Simulation summary

At the PBEsol level, the (010) surface of In3GaP3Sb (Amm2, #38) (8.4 Å film) shows a theoretical minimum direct energy gap of 0.333 eV. At the HSE12s+SOC level, the (100) surface of Sr5Se4Te (I4/m) (14.9 Å film) shows a valence band maximum below the vacuum level of 4.8 eV. According to r²SCAN, the (010) surface of HfAs (Cmcm, #63) (9.7 Å film) has a surface energy σ of 1.2 J/m^2. According to r²SCAN, the (001) surface of CaMnF6 (Fm-3m, #225) (8.1 Å film) has a maximum local spin moment of 2.750 μ_B. According to HSE12, the (11-20) surface of KBiSTe (R3m) (8.6 Å film) has an electron affinity of 2.4 eV. According to HSE06, the (101) surface of TaIr4Al5 (P4/mmm) (8.7 Å film) has a work function of 4.0 eV. According to LDA, the (100) surface of alpha-NbPt3 (6.8 Å film) has a work function of 5.4 eV. At the PBEsol level, the (100) surface of Mo2CoB2 (Immm, #71) (7.9 Å film) (remark: doubtful: the cells may differ in a second way, such as a distortion that only some of them made, so their differences needn't come from the stated change) shows a mean density of states in a window of roughly ±0.2 eV centred on E_F of 0.693 states/eV per atom. At the PBEsol level, LaY3Ni4O10 (Pm) shows a m_e* of 1.77 mₑ. At the PBEsol level, Al6AsP5 (Cm, #8) (remark: doubtful) shows a m_e* of 0.31 mₑ. According to r²SCAN, the Sr_Cs defect in Cs2Hg3I8 (P1, #1) (1 in 4) (remark: doubtful) has an energy of substitution of -0.3 eV. According to LDA, Ga3AlP3As (Pm, #6) has a volume of 21 Å3/atom. At the PBEsol level, Sc4SbS2 (Cmcm) shows a bulk modulus K of 94 GPa. At the HSE06@PBE level, the (010) surface of LaCO (C2/m) (4.0 Å film) shows an electron affinity of 0.8 eV. At the r²SCAN level, the Cu_Cd defect in Ag2CdSiSSe3 (Cm, #8) (1 in 4) (remark: doubtful: the moment doesn't fit the electron count, so bands are partly filled on this k-mesh) shows a total spin magnetic moment of the cell of 0.687 μ_B and a maximum local spin moment of 0.208 μ_B. According to PBEsol, a neutral F vacancy (site 2 of 3) in MoMnF5 (C2/c) (28-atom cell) has a mean outward relaxation of the nearest neighbours around the defect of -0.729 Å and a greatest distance moved by any host atom of 1.021 Å. At the r²SCAN level, the (010) surface of TlHgCl3 (Pnma) (8.6 Å film) shows a theoretical minimum direct energy gap of 3.287 eV. When bulk TlHgCl3 (Pnma) is measured, the band gap is 2.74 eV (single crystal, 292 K, optical absorption edge). At the HSE06 level, the (001) surface of CsTl4I5 (Immm) (12.5 Å film) shows a theoretical minimum direct energy gap of 3.359 eV. According to PBEsol, the Pd_Ag defect in Sc4AgCu2Ga (R-3m, #166) (1 in 4) has a mean density of states in a window of roughly ±0.4 eV centred on E_F of 0.808 states/eV per atom. According to HSE06, MgCd2Se3 (Cc, #9) has a mean separation ⟨d⟩ between selenium and its 4 closest neighbors of 2.632 Å. At the HSE06 level, the neutral Va_Sr defect in Sr2Pd4Ga3Al (P-4m2, #115) (40-atom cell) shows a mean density of states in a window of roughly ±0.4 eV centred on E_F of 0.417 states/eV per atom. According to HSE06, LaScAl2O6 (P4/mmm, #123) (remark: doubtful: it includes the strain energy of another functional's geometry) has an E_mix (ref. LaAlO3 and ScAlO3, both Pm-3m) of 15.64 meV per atom. According to r²SCAN, the As_Si defect (next to 1 C) in Si3C (P-3m1, #164) (16.7% As) has a cell parameter a of 3.228 Å, a c-axis lattice parameter of 14.44 Å, an average nearest-neighbor distance at the doped site of 2.271 Å and a volumetric strain based on volume per atom of 10.68 %. At the PBEsol level, Zr2Zn2GaAl (P-6m2, #187) shows a formation energy of -0.5 eV per atom.